With RPBE+D3, we obtain for tetragonal Li$_{3}$PSe$_{4}$ (100) (I$\bar{4}$2m) (6.0 Å slab) a theoretical smallest direct gap of 2.012 eV.
With PBE+D3(BJ), we obtain for a sheet of In2SeS (P63mc) (1 layer) a theoretical smallest direct gap of 1.810 eV.
Calculations on tetragonal Li$_{2}$ClF (110) (P4/mmm) (9.5 Å slab) with HSE06@PBE (remark: doubtful: the cells may differ in a second way, such as a distortion that only some of them made, so their differences needn't come from the stated change) yield a theoretical smallest direct gap of 7.691 eV.
Calculations on monoclinic BeHgZnTe$_{3}$ (010) (Cm) (6.4 Å slab) with HSE06@PBE yield a theoretical smallest direct gap of 2.298 eV.
With HSE06, we obtain for orthorhombic MgCdZn$_{2}$O$_{4}$ (Amm2) a theoretical smallest direct gap of 2.227 eV.
Calculations on a sheet of Sb4S3Se3 (P2/m) (3 layers) with LDA yield a theoretical smallest direct gap of 0.255 eV. In experiments on Sb4S3Se3 (alloy, Pnma), the band gap is 1.33 eV (nanostructure, optical absorption).
Calculations on the (100) surface of HfO2 (Pca21) (10.4 Å film) with HSE06@PBE yield a theoretical smallest direct gap of 5.940 eV. In the lab, bulk HfO2 (monoclinic, P21/c) shows a smallest direct gap of 5.61 eV (powder, 300 K, diffuse reflectance).
With PBE, we obtain for a thin (11$\bar{2}$0)-oriented layer of CdSiP$_{2}$ (roughly 8 angstroms thick, using the ordered phase's crystallographic axes) a theoretical smallest direct gap of 0.725 eV.